DFT results

Calculations on W2Ti2S7Se (Cm) with PBE+D3(BJ) yield a volume per atom of 18.1 Å³/atom. With DFT-r2SCAN, we obtain for Ge₃As₄ (P6₃) a volume per atom of 26.8 Å³/atom. Calculations on SnSi₂Ge₃ (P3m1) with GFN1-xTB (tight binding) yield a volume per atom of 24.6 Å³/atom. With PET-OMat-S (machine-learned potential), we obtain for LiFeMnO₄ (Imma) a volume per atom of 9.9 Å³/atom. Calculations on Bi₂Sc₂Se₃Te₃ (Cm) with MACE-MPA-0+D3(BJ) (machine-learned potential) yield a volume per atom of 26.7 Å³/atom. With WC, we obtain for GeSc₂Se₂Te₂ (I4̄m2) a volume per atom of 25.1 Å³/atom. Calculations on Sr₃FeIr₂O₉ (Cmcm) with PBE+U yield a volume per atom of 12.9 Å³/atom. With MACE-MPA-0 (machine-learned potential), we obtain for KLaBi (I4/mmm) a volume per atom of 40.2 Å³/atom. Calculations on hexagonal GeSb2Te4 (R-3m) with rVV10 yield a volume per atom of 32.5 Å³/atom. With DFT-PBEsol, we obtain for IrIn₆Si₂O₈ (Fm3̄m) a volume per atom of 14.7 Å³/atom. Calculations on ZrWC₂ (P6̄m2) (+1.2% axial strain in the [11̄00] direction) with SevenNet-0 (machine-learned potential) yield a volume per atom of 12.0 Å³/atom. Calculations on TiNbAl6 (C2/m) (+1% biaxial strain in the (100) plane) with MACE-MPA-0 (machine-learned potential) yield a volume per atom of 15.7 Å³/atom. With DFT-PBE, we obtain for Cd₈S₇Se (P3m1) a volume per atom of 26.3 Å³/atom. Experimentally, unstrained Nb5N6 (P63/mcm) has a volume of 11.02 Å³/atom (diffraction). Calculations on Nb₅N₆ (P6₃/mcm) (under biaxial strain of -0.8% in the (101̄0) plane) with DFT-PBE yield a volume per atom of 11.1 Å³/atom. Calculations on Bi₃TeSe₂ (P3̄m1) (under biaxial strain of +3% in the (0001) plane) with PBE+D3(BJ) yield a volume per atom of 31.1 Å³/atom. Calculations on Hf₂ZrTiO₈ (R3m) with r2SCAN+D3(BJ) yield a volume per atom of 10.4 Å³/atom. Calculations on Nb₂ZrMoO₈ (Pmm2) (+1.5% axial strain in the [010] direction) with DFT-PBEsol yield a volume per atom of 10.3 Å³/atom. With PBE+U, we obtain for SrPbTi₂O₆ (Pmm2) a volume per atom of 12.6 Å³/atom. With DFT-PBE, we obtain for HfZrMo₄ (F4̄3m) (P = 10 GPa) a volume per atom of 17.4 Å³/atom. Calculations on ZnTe2O5 (Pbcn) with DFT-PBEsol yield a volume per atom of 14.5 Å³/atom. Calculations on Y₂AlN₃ (Immm) with DFT-r2SCAN yield a volume per atom of 12.7 Å³/atom. Calculations on KAuBrI (R3m) (at 1.5 GPa) with DFT-PBEsol yield a volume per atom of 29.4 Å³/atom. As measured, Zr2Ag (I4/mmm) has a volume of 21.08 Å³/atom (diffraction). Calculations on Zr₂Ag (I4/mmm) with DFT (LDA) yield a volume per atom of 20.0 Å³/atom. Calculations on EuDyCuS3 (Pnma) with PBE+U yield a volume per atom of 21.9 Å³/atom.